rev-vdW-DF2 gives Ba3Tl2 (I4/mmm) a total magnetic moment per atom of 0.00 μB per atom.
DFT (r2SCAN) gives C2GaV3 (P6_3/mmc) a modulus of elasticity in shear of 152 GPa and an elastic modulus of 370 GPa.
r2SCAN+rVV10 gives AcLiN (P4/nmm) a total magnetic moment per atom of 0.00 μB per atom.
r2SCAN+rVV10 predicts that Ca2Pt2Sn3 (Cmcm) has a ρ of 8.47 g/cm3, a signed distance to the hull of all other phases (positive above) of 149 meV/atom, a cohesive energy per atom of 4.60 eV/atom and a D(EF) of 0.33 per eV per atom.
DFT (r2SCAN) predicts that β-Ti3Au (Pm-3n) has a ΔEf of -0.38 eV/atom.
HSE06, as a correction to r2SCAN+rVV10 gives the (11-20) face of Al4As4SeZn (R3m) a HSE06 ionisation potential (IP) of 5.72 eV and an EA (HSE06) of 3.59 eV.
DFT (r2SCAN) gives TiCr3Al2C2 (P3m1) a ΔEf of -0.28 eV/atom.
DFT (r2SCAN) predicts that PbCu2O2 (C2/c) has a compression modulus of 59 GPa.
DFT (r2SCAN) gives the (001) face of Al4LiRu3 (Pmmm) a vacuum work function of 3.06 eV.
r2SCAN, against HSE06's band edges predicts that the H interstitial in SSc2Se2 (C2/m) has a donor ionization energy of 0.16 eV, a distance of the deepest charge transition level from the closer band edge of 0.16 eV, an energy of the defect's acceptor level (E_VBM = 0) of 1.37 eV and a H⁺ interstitial formation energy at the valence band edge of 0.42 eV.
DFT (r2SCAN) gives the (112) face of Ni3Ta2 (I4/mmm) an E_surf of 2.51 J/m2.
DFT (r2SCAN) gives BMgW (Cmcm) a ΔEf of -0.11 eV/atom.
RPBE gives the (110) face of Ir2Ni (Immm) a RPBE adsorption energy of H of -0.37 eV, a RPBE-calculated adsorption energy E_ads for CH3 of 0.67 eV and a relative adsorption energy Ead(H) − Ead(CH3) at the RPBE level of -1.04 eV.
DFT (r2SCAN) predicts that the (112) face of Al3Cr (I4/mmm) (nonmagnetic calculation) has an E_surf of 0.93 J/m2.
r2SCAN+rVV10 gives the (010) surface of GaB31N32 (Imm2) an E_surf of 0.19 J/m2.
DFT (r2SCAN) predicts that As4Ba3Cd2 (C2/m) has a volume of 30.0 Å3/atom. When it is measured, the volume is 29.56 Å³/atom (296 K, diffraction).
DFT (r2SCAN) gives the (02-21) face of Hf7N (R-3) a vacuum work function of 3.35 eV.
DFT (r2SCAN) gives Ga3IrSr (Cmcm) a volume of 20.0 Å3/atom.
DFT (r2SCAN) predicts that La2Be2O5 (C2/c) has a total magnetic moment per atom of 0.00 μB per atom.
r2SCAN+rVV10 gives HoKTe4 (P4/nbm) a ΔEf of -1.09 eV/atom.
r2SCAN+rVV10 predicts that AuMo7Se16 (P1) has a modulus of elasticity in shear of 25 GPa and an elastic modulus of 63 GPa.
DFT (r2SCAN) gives the He interstitial in As2Hf3 (Pnma) (remark: in a cell of 40 atoms) a binding energy (BE) of one additional He atom of -2.39 eV and a partial atomic volume of a single added He atom of 4.6 Å3.
DFT (r2SCAN) gives La2Cu7Ga3 (P2/m) a total magnetic moment per atom of 0.00 μB per atom.
DFT (r2SCAN) gives the (101) face of DyInPt (Pnma) (slab: large) an Ead of H using r²SCAN of -0.657 eV, an energy of adsorption of CO (r²SCAN meta-GGA) of -1.16 eV and a r2SCAN adsorption energy of H relative to that of CO of 0.50 eV.